First-principles data

cubic cobalt diselenide [Pa-3] was studied in revPBE, where its Co spin magnetic moment ms equals 0.90 μ_B.
Within rVV10, B20 CoSi [P213] is found to have a Co spin magnetic moment ms of 0.00 μ_B.
Co2TiSi [Fm-3m] was studied in AM05, where its Co spin magnetic moment ms equals 0.91 μ_B and its Ti spin magnetic moment ms equals 0.01 μ_B.
As measured, Co2MnSi (Fm-3m) has an ordered moment of 0.75 μB (Heusler, for Co) and an ordered moment of 3.57 μB (Heusler, for Mn). Within DFT-PBEsol, Heusler Co₂MnSi is found to have a Co spin magnetic moment ms of 1.08 μ_B and a Mn spin magnetic moment ms of 2.83 μ_B.
inverse spinel cobalt gallate [Imma] was studied in BEEF-vdW, where its Co spin magnetic moment ms equals 2.49 μ_B.
As measured, Co2FeGe (Fm-3m) has an ordered moment of 2.56 μB (for Fe, 5 K, powder neutron diffraction). Within DFT-PBE, Heusler Co₂FeGe [Fm-3m] is found to have a Co spin magnetic moment ms of 1.40 μ_B and a Fe spin magnetic moment ms of 2.86 μ_B.
In experiments on CoCl2 (R-3m), the ordered moment is 3.1 μB (rhombohedral, for Co, neutron diffraction). CdCl2-type cobalt chloride [R-3m] was studied in PBE0, where its Co spin magnetic moment ms equals 2.69 μ_B.
Measurements on Co2SiO4 (Pnma) find an ordered moment of 3.35 μB (single crystal, for Co, 2.5 K, Co2 (4c) site, neutron diffraction). olivine cobalt orthosilicate was studied in r²SCAN+D3 (remark: D3 may have made this false), where its Co spin magnetic moment ms equals 2.57 μ_B.